formula	symmetry	case	functional	remark	result	measured
Cs2SnGeCl2Br4	Cm	2 + 2 superlattice	DFT-r2SCAN	doubtful: it includes the strain energy of another functional's geometry	formation energy -1.46 eV/atom	-
PdRhLaSbAs	P4/nmm	-	mTASK	-	density of states within about 0.4 eV of the Fermi level 0.369 states/eV per atom	-
Sn4SSeTe2	R-3m	-	PET-MAD-S 1.6 (machine-learned potential)	-	elastic constant C44 35.94 GPa; highest zone-centre vibration of the computed cell 190.8 cm⁻¹; Poisson's ratio (Hill average) 0.269; longitudinal speed of sound in a polycrystal 3.550 km/s; transverse speed of sound in a polycrystal 1.997 km/s; elastic Debye temperature 214.9 K	-
CdHgSe2	P4/nmm	4 + 4 superlattice	DFT-PBEsol	-	density of states within about 0.4 eV of the Fermi level 0.383 states/eV per atom	-
Cd₄S₂SeTe	I4̄	-	SevenNet-0 (machine-learned potential)	-	elastic constant C44 17.34 GPa; highest zone-centre vibration of the computed cell 232.1 cm⁻¹; Poisson's ratio (Hill average) 0.371; longitudinal speed of sound in a polycrystal 3.369 km/s; transverse speed of sound in a polycrystal 1.526 km/s; elastic Debye temperature 165.9 K	-
Al₂Y₃Cd	P4/mmm	-	PET-OMat-S (machine-learned potential)	-	volume 24.4 Å³/atom	-
Sb₂SSe₂	-	two-dimensional structure	HSE06+D3	-	calculated band gap 1.02 eV	-
alpha-copper gallium oxide	-	-	DFT-HSE06	-	hole mass (harmonic mean over directions) 2.504 m_e	-
MgSrBa₂Se₄	P2/m	-	BEEF-vdW	doubtful: it includes the strain energy of another functional's geometry	formation energy -1.82 eV/atom	-
Bi₂PbZn	P4/mmm	-	MS-B86bl	doubtful: it includes the strain energy of another functional's geometry	formation energy 0.15 eV/atom	-
wurtzite GaAs	P63mc	-	r2SCAN0	-	volume 22.3 Å³/atom	GaAs (F-43m): volume = 22.59 Å³/atom (diffraction)
BiLuYO₂	Cmmm	m/n superlattice, m = 1, n = 1	MACE-MPA-0 (machine-learned potential)	-	volume 19.8 Å³/atom	-